## B3 K1 Si1 [R-3m]
DD-r²SCANH results
lowest direct band-to-band transition energy minus band gap in DD-r2SCANH: 0.05 eV

## SrBi2O4 [I4/mmm]
r²SCAN+rVV10 results
net magnetization: 0.00 μB per atom

## Na8Li25F33 [I4/mmm]
r²SCAN+rVV10 results
incompressibility: 69 GPa

## La3Au3Sb4 [I-43d], temperature: 300, doping: 20
scattering in proportion to the density of states in r²SCAN with spin-orbit coupling results
Seebeck coefficient at 300 K and an electron concentration of 10²⁰ cm⁻³ with a scattering rate proportional to the density of states: -34 μV K⁻¹
Seebeck coefficient at 300 K and a hole concentration of 10²⁰ cm⁻³ (scattering rate proportional to the DOS): 162 μV K⁻¹

## Bi2 Sn1 [R-3m]
r2SCAN meta-GGA results
theoretical density: 7.66 g/cm3
decomposition energy (negative if stable): 57 meV atom⁻¹
atomisation energy per atom: 2.55 eV/atom
DOS at the Fermi level: 0.10 per eV per atom

## Bi3 Mg1 Sm5 [P63/mcm]
DFT (PBEsol) results
energy to promote an f electron to empty band states (Hubbard-I limit): 5.3 eV

## B1 Cs1 H4 S4 [I-4]
HSE06 hybrid DFT results
calculated smallest valence-to-conduction band separation at the same k-point: 5.44 eV

## Na13 Ni7 O20 [P2/m]
r²SCAN+U results
volume per atom: 10.0 Å^3/atom

## NiCr2S2Cl4 [P-1]
r2SCAN meta-GGA results
remark: the magnetic order is undecided
maximum atomic magnetic moment μ_max: 2.73 μB
J_s: 0.25 T
lowest energy among non-FM spin configurations, referenced to FM: -42 meV per magnetic atom

## Ge1 Mn1 O4 [P21/c]
derived from a Pourbaix diagram (r²SCAN+U, with tabulated energies of ions and oxides) results
maximum Pourbaix decomposition energy per Mn atom at pH 0 from 1.23 to 1.8 V: 0.74 eV

## ordered Rb0.5Na0.5O [Pmmn]
r2SCAN meta-GGA results
net magnetization: 0.00 μB per atom

## Al3 Ni2 U1 [P6/mmm]
r2SCAN meta-GGA results
incompressibility: 126 GPa
measured: bulk modulus 150 GPa (powder, 295 K, synchrotron XRD in diamond anvil cell)